DFT results

When SiGeO4 (Cmmm, no. 65) (biaxially strained by -2.25% in the (001) plane, cell otherwise fixed) is calculated with DFT (PBEsol), the strain energy per atom is 17.25 meV atom⁻¹ and the mean in-plane normal stress in the tension-positive convention is -14.49 GPa.
We ran DFT (PBE) on the tungsten titanium oxide WTiO4 (Cmmm, no. 65) (+2.4% [100] uniaxial strain) and found that its maximum first-shell O–neighbour separation r_max is 2.030 angstrom and its mean transverse strain ε_trans is -0.447 %.
When the barium calcium sulfide BaCa2S3 (P-3m1, no. 164) (constrained to the BaSr2S3 lattice) is calculated with PBE0@PBE, the calculated VBM–CBM gap is 3.97 eV.
As measured, InGa3N4 (alloy, P63mc) has a band gap of 2.55 eV (film, 105 nm, 295 K, optical transmission). We ran DFT (PBEsol) on the indium gallium nitride InGa3N4 (Cm, no. 8) (biaxially strained by +3% in the (100) plane, cell otherwise fixed) and found that its calculated minimum direct band gap is 0.767 eV.